Task: estimate the PBE result for H4 Li3 Na1 (space group Pmmm, No. 47) (-1.5% (100) biaxial strain).
Answer: static dielectric constant 38

Task: estimate the PBEsol result for Cu2 In1 O4 Sc1 (space group P2/m, No. 10).
Answer: static dielectric constant 12

Q: What does PBE give for cubic perovskite CsCaF3 (space group Pm-3m)?
A: The static dielectric constant is 10.

In experiments on N1 Sc1 (Fm-3m), the static permittivity is 29.5 (film, spectroscopic ellipsometry).
Task: estimate the PBEsol result for N1 Sc1 (space group F-43m, No. 216) (at the lattice parameters of InN).
Answer: static dielectric constant 15